First-principles data

Within r2SCAN+D3(BJ), B1 NaBr (-1% uniaxial strain along [001]) is found to have an energy difference ΔE with respect to the unstrained lattice of 0.460 meV/atom and an axial stress under uniaxial loading (tensile positive) of -0.552 GPa.

Co2ZrSi2 (I4/mmm) (at 15 GPa) was studied in DFT-PBEsol (remark: without LO-TO splitting), where its highest optical phonon frequency at Γ equals 577 cm-1.

Within DFT-PBEsol, rock-salt HfC (+3% shear strain between [001] and [110]) is found to have a bulk resistivity at room temperature of 13.3 uOhm cm. Measurements on unstrained HfC (Fm-3m) find a resistivity of 37 μΩ cm (298 K).

pyrite-type PtBi2 (Pa-3) was studied in PET-OMAD-S (machine-learned potential), where its mean atomic volume equals 25.3 A^3/atom. Experiment gives PtBi2 (Pa-3) a volume of 25.08 Å³/atom (diffraction).